At the MACE-MPA-0 (machine-learned potential) level, L12 Pd<sub>3</sub>Au [Pm-3m] (remark: without LO-TO splitting) shows a highest-frequency Γ mode without LO–TO splitting of 183 cm⁻¹. At the MACE-MPA-0 (machine-learned potential) level, Al3BiTe2 [I4/mmm] (remark: without LO-TO splitting) shows a highest-frequency Γ mode without LO–TO splitting of 195 cm⁻¹. At the MACE-MPA-0 (machine-learned potential) level, MgAlInGeO<sub>6</sub> [R3] (remark: without LO-TO splitting) shows a highest-frequency Γ mode without LO–TO splitting of 659 cm⁻¹. At the AM05 level, cubic double perovskite Ba<sub>2</sub>YNbO<sub>6</sub> (remark: without LO-TO splitting) shows a highest-frequency Γ mode without LO–TO splitting of 797 cm⁻¹. When it is measured, the highest zone-centre phonon is 806 cm⁻¹ (powder, Raman).